Computed values

| formula | symmetry | functional | result | lab value |
|---|---|---|---|---|
| CsLi<sub>2</sub>O<sub>3</sub>H<sub>3</sub> | P2<sub>1</sub>/m | r2SCAN meta-GGA | incompressibility 28 GPa | - |
| V<sub>3</sub>Te<sub>4</sub> | C2/m | r2SCAN meta-GGA | volume per atom 24.5 Å^3/atom | volume = 22.29 Å³/atom (diffraction) |
| TiGa2 | I41/amd | PBEsol+DMFT at 600 K with a fixed double counting, paramagnetic | DMFT gap in the paramagnetic phase 0.0 eV; mass enhancement m*/m from DFT+DMFT 1.16; DMFT electronic specific heat coefficient per formula unit 2.4 mJ/(mol K²); instantaneous local moment (DFT+DMFT) 1.641 μB; long-time μ<sub>loc</sub> (DMFT) 0.08 μB | - |
| CuDyBaTe<sub>3</sub> | Cmcm | HSE06 hybrid DFT | volume per atom 31.4 Å^3/atom | - |